First-principles data

- AlAu8Zn2 (space group #12), (100) biaxial strain, ε = -1%: HISS DOS within ~0.4 eV of E_F 0.219 states/eV per atom
- pseudocubic P4Si3 (space group #215): r2SCAN hole effective mass (harmonic mean over directions) 0.314 mₑ, Voigt–Reuss–Hill shear modulus 62.61 GPa, modulus of elasticity (Hill average) 148.8 GPa, C11 139.3 GPa, C12 49.47 GPa
- NbSbTe (space group #129): LDA (VWN) DOS within ~0.2 eV of E_F 1.070 states/eV per atom
- MoSi2Zr2 (space group #127), strained +5.4% in shear between [110] and [001]: r2SCAN DOS within ~0.2 eV of E_F 0.342 states/eV per atom, E(ε) − E(0) 21.56 meV per atom, σ_shear 7.433 GPa
- B2Mn2Sn (space group #65): PBEsol DOS within ~0.2 eV of E_F 0.718 states/eV per atom, spin polarization P close to the Fermi level -0.15 %, maximum site-projected spin moment 0.386 Bohr magnetons
- BaIrPb (space group P4/nmm), at 2 GPa: optB86b-vdW calculated E_g 0.0 eV
- AgCu2Ga (space group #123): PET-OMat-S (machine-learned potential) (remark: without LO-TO splitting) maximum zone-center phonon frequency (no LO-TO splitting) 200 1/cm
- CrTa3Zr2 (space group #166): PET-OMat-S (machine-learned potential) bulk modulus 145 GPa
- BaAgPSe4 (space group I-4), on the lattice of BaAgPS4: MGGAC hole effective mass (harmonic mean over directions) 3.127 mₑ, median optical transition energy 6.188 eV
- CoS (space group I4/m): r2SCAN atomic volume 14 A^3/atom [measured: CoS (P63/mmc): volume = 12.66 Å³/atom (diffraction)]
- CoCuRu2 (space group #123): r2SCAN-L atomic volume 13 A^3/atom
- C3H6N8 (space group #2), P = 1 GPa: LDA calculated E_g 3.9 eV
- TiMo2S6 (space group P-31m): rev-vdW-DF2 E_f -1.0 eV per atom
- InNiPd4 (space group #65): r2SCAN ρ_calc 11.08 g/cm^3, mean NN distance 2.705 Å, unit-cell parameter a 4.009 Å, lattice constant b 11.18 Å, c-axis lattice parameter 4.007 Å, average distance from the Ni site to its 12 nearest neighbors 2.748 Å
- Co3Ru (space group P-6m2): r2SCAN+rVV10 (remark: doubtful) atomic volume 11 A^3/atom
- C20H17N3O3 (space group #1), P = 1 GPa: r2SCAN+D3(BJ) calculated E_g 3.2 eV
- ordered Na0.5Li0.5TaS2 (space group #164): rVV10 (remark: without LO-TO splitting) maximum zone-center phonon frequency (no LO-TO splitting) 412 1/cm
- C6H16Al2Cl4N2 (space group #2), +0.5% strain applied along the [010] axis: rVV10 E(ε) − E(0) 0.020 meV per atom, tension-positive uniaxial stress 0.110 GPa
- scheelite-type gadolinium orthoarsenate: HSE06 calculated E_g 6.1 eV
- Hf3PdSb2Zr3 (space group #189): r2SCAN ρ_calc 9.922 g/cm^3, mean NN distance 2.851 Å, unit-cell parameter a 7.791 Å, c-axis lattice parameter 3.690 Å, average distance from the Pd site to its 6 nearest neighbors 2.674 Å
- LiCu2TaSeS3 (space group Ima2): HSE06 total energy with respect to the Cm-ordered phase 1.397 meV per atom
- AlNiTi6 (space group #200), (001) biaxial strain, ε = +0.5%: PET-OMAD-S (machine-learned potential) E(ε) − E(0) 0.516 meV per atom, half-trace of the in-plane stress tensor (compression negative) 1.088 GPa
- CuSnSb2 (space group I-42d): N12-SX calculated E_g 0.0 eV
- In4NP2As (space group P3m1): SG4 atomic volume 23 A^3/atom
- CrFePt2 (space group #12): PBEsol DOS within ~0.4 eV of E_F 1.038 states/eV per atom, spin polarization P close to the Fermi level 7.65 %, maximum site-projected spin moment 2.599 Bohr magnetons, total energy with respect to the Pmm2-ordered phase 1.892 meV per atom
- I6In2Zr (space group #162), P = 3 GPa: HSEsol calculated minimum direct energy gap 0.700 eV
- BaSrSc2F10 (space group C2): PBEsol (remark: doubtful) hole effective mass (harmonic mean over directions) 8.274 mₑ
- HfPtS3Te (space group #156), [0001] axis strained by +4.5%, remaining dimensions unchanged: r2SCAN+rVV10 average electron effective mass 0.67 mₑ
- CGe4Si3 (space group #160): PBEsol DOS within ~0.2 eV of E_F 0.060 states/eV per atom
- ordered RbAlSe1.5S0.5 (space group #6): r2SCAN E_f -1.4 eV per atom
- CsS2Tm (space group #166): r2SCANh maximum site-projected spin moment 1.922 Bohr magnetons
- ordered SrSn0.5Ge0.5O3 (space group #12): MACE-MPA-0 (machine-learned potential) bulk modulus 156 GPa